| crystal | space group | functional | vibrationally corrected PBEsol equilibrium volume at 300 K [Å3/atom] | measured |
|---|---|---|---|---|
| NiZr<sub>3</sub>O | #63 | PBEsol, at 300 K with vibrations | 15.76 | - |
| NiSi<sub>3</sub>P<sub>3</sub> | #44 | PBEsol, at 300 K with vibrations | 17.53 | - |
| BePtPd | #123 | PBEsol, at 300 K with vibrations | 12.45 | - |
| ReB<sub>6</sub> | #187 | PBEsol, at 300 K with vibrations | 8.08 | - |
| RhLaGeSi | #63 | PBEsol, at 300 K with vibrations | 19.70 | - |
| Hg<sub>4</sub>SbTe<sub>3</sub> | #215 | PBEsol, at 300 K with vibrations | 34.21 | - |
| Zn<sub>3</sub>Cu | #62 | PBEsol, at 300 K with vibrations | 13.28 | - |
| Y5S4 | R-3m | PBEsol, at 300 K with vibrations | 22.19 | - |
| Pd<sub>6</sub>LuNaO<sub>8</sub> | #200 | PBEsol, at 300 K with vibrations | 11.77 | - |
| trinickel boride (Ni<sub>3</sub>B) | #62 | PBEsol, at 300 K with vibrations | 9.20 | volume 9.48 Å³/atom (293 K, diffraction) |
| Al<sub>3</sub>CoO<sub>6</sub> | #146 | PBEsol, at 300 K with vibrations | 8.63 | - |
| Hg<sub>3</sub>Tm | #194 | PBEsol, at 300 K with vibrations | 22.37 | - |
| Tl<sub>2</sub>CuMg<sub>3</sub>Ca<sub>3</sub> | #189 | PBEsol, at 300 K with vibrations | 25.62 | - |
| BaAu2 | P6/mmm | PBEsol, at 300 K with vibrations | 27.53 | volume 27.44 Å³/atom (diffraction) |
| AlNdCaO<sub>4</sub> | #107 | PBEsol, at 300 K with vibrations | 11.80 | - |
| TaTiSr<sub>2</sub>O<sub>6</sub> | #87 | PBEsol, at 300 K with vibrations | 12.52 | - |
| Mg2Rh5SiB2 | P4/mbm | PBEsol, at 300 K with vibrations | 12.37 | - |